Q: What does DFT (PBEsol) give for Pd2GeSi in Pmn2_1 (-3% biaxial strain in the (010) plane)?
A: The lattice constant a is 3.330 Å, the lattice constant b is 5.942 Å, the lattice constant c is 5.986 Å, the density is 8.790 g/cm³, the mean distance to the nearest neighbour is 2.457 Å and the shortest distance from Si to its first shell of neighbours is 2.415 Å.

Task: estimate the DFT (PBE) result for L12 Cu3Au (on the lattice of PdCu3).
Answer: lowest optical phonon at the zone centre (negative if imaginary) 128.7 cm⁻¹

Task: estimate the DFT (PBEsol) result for GaInCu2O4 in P-3m1 (remark: doubtful).
Answer: elastic constant C44 22.91 GPa, Poisson's ratio (Hill average) 0.370, longitudinal speed of sound in a polycrystal 5.801 km/s, transverse speed of sound in a polycrystal 2.636 km/s, elastic Debye temperature 384.3 K and hole mass (harmonic mean over directions) 2.886 m_e

Task: estimate the LAK result for MoHfTi2C4 in P2/m.
Answer: calculated band gap 0.00 eV

Q: What does DFT (PBE) give for WZ GaAs (at 2 GPa)?
A: The lowest optical phonon at the zone centre (negative if imaginary) is 52.34 cm⁻¹.

Task: estimate the GFN1-xTB (tight binding) result for wurtzite InP in P6_3mc.
Answer: shear modulus (Hill average) 25.08 GPa, Young's modulus (Hill average) 66.97 GPa, elastic constant C11 102.4 GPa, elastic constant C12 53.18 GPa, elastic constant C13 43.25 GPa and elastic constant C33 126.8 GPa
Measurements on InP (F-43m) find a shear modulus of 33 GPa and a Young's modulus of 86 GPa.

Q: What does PBE+D3(BJ) give for ScAgBr4 in P2/m (-2.4% uniaxial strain along [001], other dimensions held)?
A: The hole mass (harmonic mean over directions) is 1.008 m_e, the energy relative to the unstrained cell is 1.786 meV/atom and the uniaxial stress, positive in tension is -0.793 GPa.

Q: What does DFT-LDA give for Se in P3_121?
A: The bulk modulus is 40 GPa.
When it is measured, the bulk modulus is 9.1 GPa (hexagonal, 298 K).

Task: estimate the DFT (PBEsol) result for In2BSb3 in I-4m2.
Answer: formation energy 0.29 eV per atom

Q: What does DFT (PBE) give for an ultrathin sheet of MoSe2?
A: The ionization energy is 5.30 eV.

Task: estimate the PBE+D3(BJ) result for Bi4O4Cl3Br in Amm2 (+3% biaxial strain in the (001) plane, other dimensions held) (remark: doubtful).
Answer: hole mass (harmonic mean over directions) 2.067 m_e

Task: estimate the DFT (PBE) result for Hf2CSi in Pmmn (at 6 GPa).
Answer: density of states within about 0.2 eV of the Fermi level 0.255 states/eV per atom

Task: estimate the HSE06 hybrid DFT result for SnPb2Se2Te in Immm.
Answer: calculated band gap 0.17 eV

Q: What does DFT (PBE) give for Al3N2P in Imm2?
A: The formation energy is -0.95 eV per atom.

Task: estimate the DFT (PBE) result for Be2Ge in Fm-3m (+1.5% biaxial strain in the (110) plane).
Answer: density of states within about 0.2 eV of the Fermi level 0.104 states/eV per atom, energy relative to the unstrained cell 3.589 meV/atom and mean in-plane stress, positive in tension 2.978 GPa

Q: What does GFN1-xTB (tight binding) give for Sn2Si3CGe4 in R3m?
A: The shear modulus (Hill average) is 24.87 GPa, the Young's modulus (Hill average) is 67.77 GPa, the elastic constant C11 is 128.0 GPa, the elastic constant C12 is 65.98 GPa, the elastic constant C13 is 55.21 GPa and the elastic constant C33 is 131.6 GPa.

Task: estimate the GFN1-xTB (tight binding) result for HfTi3O8 in Cm (-1.2% biaxial strain in the (001) plane) (remark: doubtful).
Answer: hole mass (harmonic mean over directions) 3.363 m_e

Task: estimate the SCAN result for Zr2Ca3O7 in I4/mmm.
Answer: electron effective mass 0.56 electron masses

Task: estimate the DFT (PBE) result for 4H-SiC (+2% uniaxial strain along [0001]).
Answer: lowest optical phonon at the zone centre (negative if imaginary) 190.0 cm⁻¹, mean electronic relative permittivity 7.189, long-wavelength refractive index (mean over directions) 2.681 and birefringence (extraordinary less ordinary index) 0.088
In experiments on SiC (4-layer polytype, P63mc), the size of the birefringence is 0.0543 (doped, at 584 nm, interference fringes in a prism). In experiments on unstrained SiC (4H, P63mc), the electronic permittivity is 6.56 (in the basal plane) and the refractive index is 2.698 (at 498 nm).

Task: estimate the DFT (PBE) result for Ag2Li7N3 in R-3m (remark: doubtful).
Answer: static dielectric constant 12.0

Q: What does DFT (PBE) give for Zr3HfO8 in I-42m (+1.6% biaxial strain in the (110) plane)?
A: The electron effective mass is 1.00 electron masses.

Task: estimate the PET-OMat-S (machine-learned potential) result for Cr2As in P4/nmm (-1% biaxial strain in the (001) plane).
Answer: energy relative to the unstrained cell 2.148 meV/atom and mean in-plane stress, positive in tension -2.741 GPa

Task: estimate the PBE+D3 result for CdZnSeTe in P3m1.
Answer: lowest optical phonon at the zone centre (negative if imaginary) -28.65 cm⁻¹

Q: What does r2SCAN meta-GGA give for ZrW4Ti3Si8 in Pm (-0.75% uniaxial strain along [100])?
A: The magnetic moment is 0.03 μB per atom.